DFT results

| Compound | Symmetry | Case | Theory | Remark | Calculated VBM–CBM gap [eV] | experimental value |
|---|---|---|---|---|---|---|
| ScSbO4 | I-4 | - | revPBE+D3(BJ)-ATM | - | 3.6 | - |
| Cd3SeTe2 | I-4m2 | - | GW (G0W0 from PBE) | - | 1.1 | - |
| ordered Sb2Se0.5Te2.5 | Cm | external pressure of 3 GPa | HSEsol | doubtful: the gap is so narrow that the bands may be crossed or inverted | 0.1 | - |
| calcium magnesium hydride CaMg3H8 | Immm | external pressure of 1.5 GPa | r2SCAN0 | - | 4.8 | - |
| strontium vanadium oxide SrV2O6 | Fm-3m | - | PBEsol | - | 0.0 | - |
| ordered Ba3Ge0.5Sn0.5O | P4/mmm | using the Ba6PbSnO2 cell parameters | LDA | - | 0.0 | - |
| LuYAl2O6 | P-3m1 | - | PBEsol | doubtful | 0.0 | - |
| TiSi2O6 | C2 | +1.6% [010] uniaxial strain | PBEsol | - | 4.3 | - |
| cubic TiSrO3 | Pm-3m | - | GW (G0W0 from PBE) | - | 3.4 | band gap = 3.2 eV (powder, photoelectrochemical photocurrent spectrum) |
| ordered Ge0.25Si0.75 | P3m1 | - | TPSS | - | 0.5 | - |
| niobium telluride Nb3Te4 | P63/m | -3% [1-100] uniaxial strain | r2SCAN | - | 0.0 | unstrained Nb3Te4 (Nb3Te4 type, P63/m): band gap = 0 eV (a metal, no gap) |
| gallium aluminum arsenide Ga2AlAs3 | P3m1 | +2.4% biaxial strain in (0001), no Poisson relaxation | GW (G0W0 from PBE) | - | 0.7 | - |
| tetragonal BaTiO3 | P4mm | -1.2% biaxial strain in the (110) plane | HSE06 | - | 3.3 | unstrained BaTiO3 (tetragonal, P4mm): band gap = 3.2 eV |
| zirconium titanium molybdenum nitride ZrTi2Mo3N6 | P3m1 | - | r2SCAN | - | 0.0 | - |
| AuTe2I | Pmma | - | r2SCAN | - | 0.0 | - |
| α-cristobalite GeO2 | P41212 | -2.4% biaxial strain in the (001) plane | PBE | - | 3.2 | unstrained GeO2 (rutile, P42/mnm): band gap = 4.68 eV |
| zinc blende ZrC | - | - | r2SCAN0 | - | 1.7 | - |
| ordered CdS0.4Se0.6 | C2/m | +6.75% shear deformation between [100] and [010] | rSCAN | - | 0.0 | - |
| cadmium zinc chloride Cd2ZnCl6 | P-3m1 | +1.5% [11-20] uniaxial strain | PBE0@PBE | - | 5.7 | - |
| Mo3S5Te | - | free-standing 2D crystal | HSE06 | - | 2.2 | - |
| SnSeTe | P-3m1 | using the WSeTe cell parameters | LDA | - | 0.0 | - |
| ordered Sn0.25Ge0.25Si0.5O2 | Pm | biaxially strained by -1.5% in the (001) plane | HSE06@PBE | - | 4.4 | - |
| NaCl-type LiBr | - | +3.6% shear deformation between [001] and [110] | HSE06@PBE | - | 5.9 | unstrained LiBr (Fm-3m): optical gap = 7.2 eV (lowest absorption peak) |
| bismuth telluride Bi2Te3 | - | free-standing 2D crystal, both in-plane lattice constants changed by +0.5% | PBE0@PBE | - | 2.0 | - |